{"compound": "GaBr2", "space_group": "C2/m", "method": "r2SCAN+rVV10", "atomic volume [Å3/atom]": 31.2}
{"compound": "YBiHfO5", "space_group": "Pbca", "method": "r2SCAN+rVV10", "atomic volume [Å3/atom]": 14.2}
{"compound": "Fe12O15(OH)6·H2O", "space_group": "C2", "method": "r2SCAN+U+rVV10", "atomic volume [Å3/atom]": 9.7}
{"compound": "beta-silicon nitride", "method": "AFQMC on cohesion (against r2SCAN)", "cohesive energy correction ΔE_coh from AFQMC [eV/atom]": 0.07}
{"compound": "Ta2MoC2", "space_group": "P4mm", "method": "r2SCAN meta-GGA", "magnetic moment per atom [μB per atom]": 0.00}
{"compound": "Ca3MgFe4Sn12", "space_group": "P42/mmc", "method": "r2SCAN meta-GGA", "site magnetic moment (max.) [Bohr magnetons]": 2.40, "volume magnetization μ_0M [T]": 0.00, "magnitude of the spin polarization at the Fermi level [%]": 0.00, "FM stabilisation energy against the most favourable competing order [meV per magnetic atom]": -15}
{"compound": "LiSr3RuO6", "space_group": "R-3c", "method": "r2SCAN meta-GGA", "bulk modulus B [GPa]": 106}
{"compound": "Y4N2Se2S", "space_group": "C2/m", "method": "r2SCAN meta-GGA", "shear modulus μ [GPa]": 43, "E-modulus [GPa]": 110}
{"compound": "LaThMo2O7", "space_group": "Imma", "method": "r2SCAN+U", "site magnetic moment (max.) [Bohr magnetons]": 1.79, "volume magnetization μ_0M [T]": 0.39, "FM stabilisation energy against the most favourable competing order [meV per magnetic atom]": 6}
{"compound": "WO3(NO)(NO3)", "space_group": "Cm", "method": "r2SCAN+rVV10", "magnetic moment per atom [μB per atom]": 0.00}
{"compound": "AlSnN", "space_group": "R-3m", "method": "r2SCAN+rVV10", "formation energy [eV/atom]": -0.78}
{"compound": "NaAgFe2S4", "space_group": "Pc", "method": "r2SCAN meta-GGA", "bulk modulus B [GPa]": 51}
{"compound": "lithium iron nitride (Li3FeN2)", "space_group": "Pmma", "method": "r2SCAN meta-GGA", "calculated density [g cm⁻³]": 3.26, "energy above the lowest-energy combination of other phases [meV/atom]": 33, "cohesion energy [eV/atom]": 3.70}
{"compound": "Nb3In6Si", "space_group": "C2/m", "method": "r2SCAN meta-GGA", "magnetic moment per atom [μB per atom]": 0.00}
{"compound": "NiAs-type TiAs", "space_group": "P63/mmc", "system": "no spin", "method": "r2SCAN+rVV10", "calculated density [g cm⁻³]": 5.84, "cohesion energy [eV/atom]": 5.06, "D(E_F) [per eV per atom]": 0.79}
{"compound": "YAl3O6", "space_group": "P21/c", "system": "no spin", "method": "r2SCAN meta-GGA", "atomic volume [Å3/atom]": 9.7}
{"compound": "Ag2PtMoTe6", "space_group": "P3", "method": "r2SCAN+rVV10", "formation energy [eV/atom]": -0.21}
{"compound": "corundum-type Mg4Ta2O9", "method": "r2SCAN meta-GGA", "atomic volume [Å3/atom]": 10.8, "observed": "volume = 10.82 Å³/atom (diffraction)"}
{"compound": "CuCrF8", "space_group": "Cmcm", "method": "r2SCAN+U+rVV10", "formation energy [eV/atom]": -2.02}
{"compound": "Li4Ca2MgSi2N6", "space_group": "C2/m", "method": "r2SCAN meta-GGA", "atomic volume [Å3/atom]": 10.7}
{"compound": "SrHf7O15", "space_group": "P-1", "method": "HSE06 hybrid DFT", "calculated band-gap energy [eV]": 5.89}
{"compound": "NaAgXeO2", "space_group": "P21/c", "method": "r2SCAN meta-GGA", "formation energy [eV/atom]": -0.62}
{"compound": "Y6Fe2Ga", "space_group": "Immm", "method": "r2SCAN meta-GGA", "atomic volume [Å3/atom]": 25.5}
{"compound": "TaRh3Ge3", "space_group": "Pnma", "method": "the learned potential PET-MAD, at its own relaxed structure and not DFT's", "equilibrium volume predicted by a machine-learned interatomic potential [Å3/atom]": 15.42, "formation energy from a machine learning potential at its own optimized geometries [eV/atom]": -0.449, "energy relative to competing phases from a machine-learning potential at its own optimized geometries [meV/atom]": 127}
{"compound": "(111) Mn2IF3 surface", "space_group": "C2", "method": "r2SCAN+U", "specific surface energy [J/m^2]": 0.18}
{"compound": "ordered Sn0.75Si0.25", "space_group": "P-3", "method": "r2SCAN meta-GGA", "calculated density [g cm⁻³]": 5.13, "energy above the lowest-energy combination of other phases [meV/atom]": 68, "cohesion energy [eV/atom]": 3.54, "D(E_F) [per eV per atom]": 0.13}
{"compound": "CsRbNiIrO6", "space_group": "R-3m", "method": "r2SCAN meta-GGA", "remark": "the magnetic order is undecided", "magnetic moment per atom [μB per atom]": 0.00}
{"compound": "Nb3N4", "space_group": "P63/m", "method": "r2SCAN meta-GGA", "formation energy [eV/atom]": -1.17}
{"compound": "NbV2O6", "space_group": "C2/m", "method": "r2SCAN+U", "atomic volume [Å3/atom]": 12.4}
{"compound": "LaMnAlO4", "space_group": "P4/nmm", "method": "a learned potential, on a structure that the potential relaxed and DFT didn't", "MLIP-relaxed volume (no DFT relaxation) [Å3/atom]": 11.86, "E_f (MLIP energy and geometry, not DFT-relaxed) [eV/atom]": -3.138, "ΔE_MLIP vs. competing phases (MLIP-relaxed, not DFT-relaxed) [meV/atom]": 130}
{"compound": "Mn2GaC", "space_group": "R-3m", "method": "r2SCAN meta-GGA", "site magnetic moment (max.) [Bohr magnetons]": 2.36, "volume magnetization μ_0M [T]": 0.00, "magnitude of the spin polarization at the Fermi level [%]": 0.00, "FM stabilisation energy against the most favourable competing order [meV per magnetic atom]": -47, "observed": "Mn2GaC (P63/mmc): ordered moment = 1.51 μB (film, 150 nm, for Mn, 300 K, neutron diffraction)"}
{"compound": "Co2Rh4Be3Al2", "space_group": "R-3m", "method": "r2SCAN meta-GGA", "formation energy [eV/atom]": -0.60}